{"compound": "PbF2", "space_group": "P4_12_12, no. 92", "system": "(001) surface, 10.0 Å film", "method": "optB86b-vdW", "remark": "doubtful: it includes the strain energy of another functional's geometry", "surface energy γ [J m-2]": 0.46}
{"compound": "cubic Na3SbSe4", "system": "P_Se, 1 in 16", "method": "GGA-PBEsol", "total spin magnetic moment of the cell [Bohr magnetons]": 1, "largest local magnetic moment (spin contribution) [Bohr magnetons]": 0.311}
{"compound": "wurtzite CdTe", "space_group": "P63mc", "method": "GGA-PBE", "unit-cell parameter a [Å]": 4.675, "cell parameter along the c axis [Å]": 7.666, "observed": "a = 4.57, c = 7.47 Å"}
{"compound": "Ti2CoNiSi8", "space_group": "Cmmm, no. 65", "system": "V_Ti^0, 24-atom cell", "method": "GGA-PBEsol", "average DOS within approximately ±0.4 eV of the Fermi level [states/eV per atom]": 0.425}
{"compound": "BaPbSn2O6", "space_group": "Pmm2", "method": "MACE-MPA-0 (machine-learned potential)", "mean atomic volume [Å^3/atom]": 14.5}
{"compound": "Al2CO", "space_group": "P-6m2, no. 187", "method": "HSE06@PBE", "calculated smallest direct gap [eV]": 3.108}
{"compound": "GaAlO3", "space_group": "R-3", "method": "GGA-PBE", "mean atomic volume [Å^3/atom]": 9.4}
{"compound": "GeSi3C3Sn", "space_group": "P3m1", "system": "neutral C vacancy (site 1 of 3), under -1.5% of biaxial strain in the (0001) plane (on the ordered crystal's own axes), 32-atom cell, from the pure elements", "method": "GGA-PBE", "remark": "doubtful: it includes the strain energy of another functional's geometry", "defect formation enthalpy ΔHf [eV]": -1.69}
{"compound": "TiMo", "space_group": "Pm-3m, no. 221", "system": "Ta_Mo, 1 in 16", "method": "GGA-PBE", "remark": "doubtful: it includes the strain energy of another functional's geometry", "substitution energy [eV]": 0.19}
{"compound": "NiSi2", "system": "slab cut parallel to the (111) plane, about 12 Å thick, with Ti for the outermost Si", "method": "GGA-PBEsol", "largest local magnetic moment (spin contribution) [Bohr magnetons]": 0.121}
{"compound": "KMgAs", "space_group": "P6_3mc, no. 186", "system": "(11-20) surface, 4.5 Å film", "method": "GGA-PBEsol", "CBM depth below vacuum [eV]": 1.97}
{"compound": "SnGe2Si3N8", "space_group": "C2, no. 5", "system": "Ga_Si (site 2 of 2), 1 in 6", "method": "mBJ", "calculated max. energy gap near EF [eV]": 1.848, "calculated gap between the highest occupied and lowest unoccupied levels [eV]": 1.283}
{"compound": "W2MoS4Se2", "space_group": "Cm, no. 8", "system": "2D sheet, 1 layer", "method": "PBE+D3(BJ)", "valence band maximum below the vacuum level [eV]": 5.52}
{"compound": "Co2NiSi6", "space_group": "P-3m1, no. 164", "system": "Li_Ni, 1 in 4", "method": "MACE-MPA-0 (machine-learned potential)", "substitution energy [eV]": 2.70}
{"compound": "Sn2GeSeTe2", "space_group": "P3m1, no. 156", "system": "(11-20) surface, 6.4 Å film", "method": "SCAN", "remark": "doubtful: it includes the strain energy of another functional's geometry", "surface energy γ [J m-2]": 0.37}
{"compound": "Ge2SiN4", "space_group": "R3m, no. 160", "system": "C_N (site 4 of 4), 12.5% C", "method": "PBE+D3(BJ)", "remark": "doubtful", "total spin magnetic moment of the cell [Bohr magnetons]": 0.267, "largest local magnetic moment (spin contribution) [Bohr magnetons]": 0.074}
{"compound": "BaSrMn2O6", "space_group": "P-6m2", "method": "MACE-MPA-0 (machine-learned potential)", "remark": "not the ground state", "mean atomic volume [Å^3/atom]": 13.8}
{"compound": "rock-salt HfN", "system": "S_N, 1 in 16", "method": "GGA-PBEsol", "average DOS within approximately ±0.4 eV of the Fermi level [states/eV per atom]": 0.298}
{"compound": "zinc-blende GaP", "space_group": "F-43m, no. 216", "method": "GGA-PBE", "unit-cell parameter a [Å]": 5.504, "crystallographic density Dx [g/cm^3]": 4.012, "mean distance to the closest neighbouring atom [Å]": 2.383, "mean Ga–neighbor distance (4 nearest neighbors) [Å]": 2.383, "observed": "a = 5.45 Å (300 K), density = 4.138 g/cm³ (zincblende, 298 K)"}
{"compound": "ZrO2", "space_group": "P42/nmc", "system": "N substituting for O, 12.5% N", "method": "DFT-LDA", "total spin magnetic moment of the cell [Bohr magnetons]": 1, "largest local magnetic moment (spin contribution) [Bohr magnetons]": 0.824}
{"compound": "AlBNP", "space_group": "P3m1", "system": "(11-20) surface, 7.9 Å film", "method": "GGA-PBE", "surface energy γ [J m-2]": 1.23}
{"compound": "Sb2SeTe2", "space_group": "R3m, no. 160", "system": "2D sheet, 3 layers", "method": "r2SCAN+D3(BJ)", "mean distance to the closest neighbouring atom [Å]": 2.950, "out-of-plane distance between the outermost atoms [Å]": 27.41, "average interlayer distance d [Å]": 10.09}
{"compound": "SrAgCuSi", "space_group": "R3m", "method": "PET-MAD-S 1.6 (machine-learned potential)", "elastic stiffness c44 [GPa]": 22.22, "isotropic Poisson ratio (VRH)": 0.280, "longitudinal wave velocity of the polycrystalline aggregate [km/s]": 4.183, "polycrystalline transverse sound velocity [km/s]": 2.314, "elastic Debye temperature θD [K]": 276.3}
{"compound": "SnGeSi2O8", "space_group": "Cmm2, no. 35", "system": "H_O (next to 1 Ge, 1 Si and 1 Sn), 6.25% H", "method": "GGA-PBEsol", "calculated max. energy gap near EF [eV]": 1.893, "calculated gap between the highest occupied and lowest unoccupied levels [eV]": 0.000}